Computed values

rock-salt InSe in Fm-3m, +0.75% biaxial strain parallel to (001) by optB88-vdW (remark: doubtful: the k-mesh, or the interpolation on it, may be too coarse; without LO-TO splitting) => maximum zone-center phonon frequency (no LO-TO splitting) 102 cm^-1; vs measured: unstrained InSe (gamma (layered), R3m): highest zone-centre phonon = 227 cm⁻¹ (Raman)
ScGaAl2N4 in R3m by AM05 => average electron effective mass 1.91 mₑ
CuO in F-43m by PBEsol => atomic volume 11.0 A^3/atom; vs measured: CuO (C2/c): volume = 9.85 Å³/atom (diffraction)
NaCaLaBr6 in P3, -2.25% biaxial strain in the (11-20) plane, other dimensions held by r²SCAN => strain-induced change in total energy 7.562 meV/atom, avg. in-plane stress (+ = tension) -2.013 GPa
ZrCoAs in F-43m by HSE06 => formation energy per atom -0.88 eV atom⁻¹
Na2Ni3Se4 in Fmmm by r²SCAN => formation energy per atom -0.62 eV atom⁻¹
AsIn3P2 in P-4m2 by HSE12 => calculated lowest direct bandgap 1.277 eV
AlAu4Ca2GaMg2 in C222, -4.5% biaxial strain parallel to (010), zero out-of-plane strain by MVS (remark: doubtful) => mean density of states in a window of roughly ±0.2 eV centred on E_F 0.372 states/eV per atom
NbWGe2Si2 in P4mm by rev-vdW-DF2 (remark: doubtful: it includes the strain energy of another functional's geometry) => formation energy per atom -0.15 eV atom⁻¹
Cs2TeCl4I2 in I4/m by r²SCAN => calculated E_gap 1.96 eV
BaGe2LaRu2 in P4mm by r²SCAN => ρ_0 × λ (∥ c) 25.15 10⁻¹⁶ Ω m²
Mg3Se4Zn in Amm2, +2% biaxial strain parallel to (010) by PBEsol => atomic volume 26.8 A^3/atom
BaNbO8P2 in C2/m, +0.75% [100] uniaxial strain by MACE-MPA-0 (machine-learned potential) => strain-induced change in total energy 0.152 meV/atom, σ (uniaxial, tension positive) 0.420 GPa
LaNRh2Si2 in I4/mmm by r²SCAN+SOC => formation energy per atom -1.26 eV atom⁻¹
IrNbPb in F-43m by r²SCAN => atomic volume 20.7 A^3/atom
HfNbCAl in P63mc by LDA => atomic volume 14.9 A^3/atom
Fe3OsRu2Ta3Zn3 in Imm2 by HSE06 (remark: doubtful) => TaRuFeZn–TaOsFeZn mixing energy (F-43m endmembers as reference) -11.71 meV/atom
HfSiO4 in I-4m2 by PBEsol => atomic volume 11.3 A^3/atom; vs measured: HfSiO4 (I41/amd): volume = 10.73 Å³/atom (diffraction)
NbRuMo4 in Cmm2 by r²SCAN => net magnetization 0.17 μB/atom
As4Hg2SiSn in I-4, +1% biaxial strain parallel to (001) by WC => calculated E_gap 0.00 eV
AsBa4Sb in P4/mmm by PBEsol => product of resistivity and electron mean free path in the ab plane 32.55 10⁻¹⁶ Ω m², ρ_0 × λ (∥ c) 34.69 10⁻¹⁶ Ω m², Poisson's ratio (Voigt–Reuss–Hill average) 0.342, polycrystalline P-wave velocity 2.838 km/s, shear sound speed (polycrystalline) 1.393 km/s, θ_D from elastic constants 134.8 K
1T-HfS2 in P-3m1, at 1.5 GPa by PBEsol on HSE06 bands + spin-orbit coupling => spherically averaged electron mobility μ_n (300 K) 33.83 cm² V⁻¹ s⁻¹, electron mobility perpendicular to the c axis at room temperature 43.30 cm² V⁻¹ s⁻¹, p-type carrier mobility at room temperature (orientational average) 33.53 cm² V⁻¹ s⁻¹, μ_h in the basal plane at room temperature 13.82 cm² V⁻¹ s⁻¹, hole drift mobility μ_p (∥ c, T = 300 K) 72.96 cm² V⁻¹ s⁻¹
Ag2KPSe4 in I-42m, using the KAg2PS4 cell parameters by CAM-B3LYP+SOC => calculated E_gap 4.63 eV
LaNi2Ti in Amm2, using the LaScNi2 cell parameters by r²SCAN (remark: doubtful: the average over energy may be far from the value at the Fermi level itself, and can even change the other way) => mean density of states in a window of roughly ±0.2 eV centred on E_F 0.961 states/eV per atom
WRh in Pmma by PBEsol => shear sound speed (polycrystalline) 3.154 km/s, θ_D from elastic constants 429.5 K
GeSe4Sr2 in P2_1/m by r²SCAN => formation energy per atom -1.50 eV atom⁻¹
Ni5Pb in R32 by AM05 => net magnetization 0.09 μB/atom
BrIOSr2 in Ima2, +1.5% biaxial strain parallel to (100) by PBEsol => static dielectric constant κ 11.7
Br2H2O2PbSr in Cm by HSE03 => θ_D from elastic constants 179.3 K
Hg7S3Te4 in Imm2 by r²SCAN (remark: without LO-TO splitting) => maximum zone-center phonon frequency (no LO-TO splitting) 255 cm^-1
Ag2Rh5 in I4/mmm, +3% uniaxial strain along [001], other dimensions held by PET-OMat-S (machine-learned potential) => strain-induced change in total energy 8.955 meV/atom, σ (uniaxial, tension positive) 6.085 GPa
Cu3GaS4 in I-42m by PBEsol => mean density of states in a window of roughly ±0.2 eV centred on E_F 0.631 states/eV per atom, Hill shear modulus 25.60 GPa, modulus of elasticity (Hill average) 70.28 GPa, C11 108.6 GPa, C12 84.27 GPa, C13 81.78 GPa